Calculated properties

DFT-PBEsol gives LuIn3 in Pm-3m a volume per atom of 23.2 Å³ per atom. When it is measured, the volume is 23.59 Å³/atom (diffraction). r2SCAN0 gives ordered Sc0.5Al0.5N in P4/mmm (+1% (001) biaxial strain) a calculated direct band gap of 2.932 eV. PET-OMAD-S (machine-learned potential) predicts that ordered W0.375Mo0.625 in C2 (-2.4% (001) biaxial strain) has a volume per atom of 15.1 Å³ per atom. MACE-MPA-0 (machine-learned potential) predicts that PbSi6C7 in R3m (remark: without LO-TO splitting) has a highest-frequency Γ mode without LO–TO splitting of 846 cm^-1. PET-MAD-S 1.6 (machine-learned potential) gives InP in P6_3/mmc a volume per atom of 21.1 Å³ per atom. Measurements on InP (F-43m) find a volume of 25.27 Å³/atom (diffraction). Stillinger-Weber (force field) gives wurtzite GaN in P6_3mc (-1% (0001) biaxial strain) a total energy per atom referenced to zero strain of 2.964 meV per atom and an average in-plane stress (tensile positive) of -4.169 GPa. MEAM (force field) gives wurtzite AlN in P63mc (-0.5% biaxial strain in the (0001) plane) a total energy per atom referenced to zero strain of 0.582 meV per atom and an average in-plane stress (tensile positive) of -1.815 GPa. LAK gives CoCO3 in R-3c (remark: doubtful) a hole eff. mass (directional harmonic avg.) of 4.462 m₀. HSEsol predicts that CsBiSeTe in Pmm2 has a calculated direct band gap of 1.051 eV. DFT-PBE gives ordered Hf1.5Ti0.5N in Amm2 (uniaxially strained by +2.4% along [001], zero transverse strain) a mean density of states in a window of roughly ±0.2 eV centred on EF of 0.446 states/eV per atom, a total energy per atom referenced to zero strain of 8.553 meV per atom and a uniaxial stress σ (positive in tension) of 7.398 GPa. DFT-r2SCAN gives ZnMnSeTe in R-3m (without spin polarization) a calculated band gap of 0.00 eV. Stillinger-Weber (force field) predicts that ordered Cd0.5Zn0.5S in P3m1 (-1% (11-20) biaxial strain) has a softest optical mode frequency at q = 0 (negative if unstable) of 103.7 cm^-1. PET-OMat-S (machine-learned potential) gives ordered Sn0.1Si0.4Ge0.5 in R3m (-1.5% (10-10) biaxial strain) a total energy per atom referenced to zero strain of 4.898 meV per atom and an average in-plane stress (tensile positive) of -2.275 GPa. DFT-PBE predicts that GeSiN2O in Cm (-0.5% [100] uniaxial strain) has a total energy per atom referenced to zero strain of 0.228 meV per atom and a uniaxial stress σ (positive in tension) of -0.897 GPa. DFT-PBEsol predicts that NiCu8Sn3 in I-4m2 has a mean density of states in a window of roughly ±0.4 eV centred on EF of 0.259 states/eV per atom. DFT-r2SCAN predicts that Sr2HfTiO6 in Amm2 has an electron band mass of 1.93 m₀. HSEsol gives ordered Sc0.25Al0.75N in Pm-3m a calculated band gap of 3.33 eV. DFT (LDA) gives Mo in Fm-3m a mean density of states in a window of roughly ±0.2 eV centred on EF of 1.275 states/eV per atom and an average electron speed at the Fermi level of 5.382 10⁵ m/s. DFT-r2SCAN predicts that a freestanding sheet of ZrSnSe4 (remark: doubtful) has a work function of 6.18 eV. DFT-PBE gives Pb2ZrTiO6 in Amm2 (+2% [010] uniaxial strain) a unit-cell parameter a of 4.035 angstrom, a cell length b of 8.189 angstrom, a lattice constant c of 8.630 angstrom, a D_calc of 7.564 g/cm^3, a mean nearest-neighbor separation of 2.048 angstrom and a shortest Pb–X distance (X in the first shell) of 2.454 angstrom. r2SCAN+rVV10 predicts that h-BN in P6_3/mmc (+1.2% [1-100] uniaxial strain) has a calculated direct band gap of 4.079 eV. As measured, BN (hexagonal layered, P63/mmc) has a smallest direct gap of 6.36 eV (film, 300 K, photocurrent excitation spectroscopy). DFT-PBEsol gives ZrNbNO3 in P2_1 a hole eff. mass (directional harmonic avg.) of 1.805 m₀, a GH of 103.9 GPa, a VRH Young's modulus of 269.3 GPa, a Voigt-Reuss-Hill Poisson ratio ν_VRH of 0.296 and a longitudinal sound velocity vl (polycrystalline) of 7.659 km/s. SCAN gives BaTaO3 in Pm-3m (remark: doubtful: it includes the strain energy of another functional's geometry) a heat of formation of -3.13 eV per atom. DFT-PBEsol predicts that TiVO4 in Pc (-2.25% [010] uniaxial strain) has a unit-cell parameter a of 5.471 angstrom, a cell length b of 4.458 angstrom, a lattice constant c of 5.454 angstrom, a D_calc of 4.512 g/cm^3, a mean nearest-neighbor separation of 1.851 angstrom and a shortest Ti–X distance (X in the first shell) of 1.852 angstrom. PET-OMAD-S (machine-learned potential) predicts that CsCdBr3 in P6_3/mmc has a volume per atom of 33.7 Å³ per atom. Measurements on CsCdBr3 (P63mc) find a volume of 34.87 Å³/atom (293 K, diffraction). DFT-PBEsol predicts that CoNiCu in P3m1 has a volume per atom of 10.8 Å³ per atom. HSE06+D3(BJ) predicts that B3PSb2 in P3m1 (+2% biaxial strain in the (0001) plane, other dimensions held) has a calculated band gap of 1.15 eV. MACE-MPA-0 (machine-learned potential) predicts that YGaN2 in R-3m has a softest optical mode frequency at q = 0 (negative if unstable) of 89.15 cm^-1. DFT-HSE06 gives La3Ti2FeO9 in P4/mmm (remark: doubtful) a max. atomic spin moment ms of 0.307 μB. DFT-PBEsol predicts that CdZn2Te3 in P3m1 has an electron band mass of 0.07 m₀. DFT-r2SCAN predicts that PbZnSSe in Pmm2 has a volume per atom of 28.2 Å³ per atom. HSE06@PBE predicts that AgAu3S2 in C2/m (lattice fixed to that of KAu3S2) has a calculated band gap of 0.92 eV.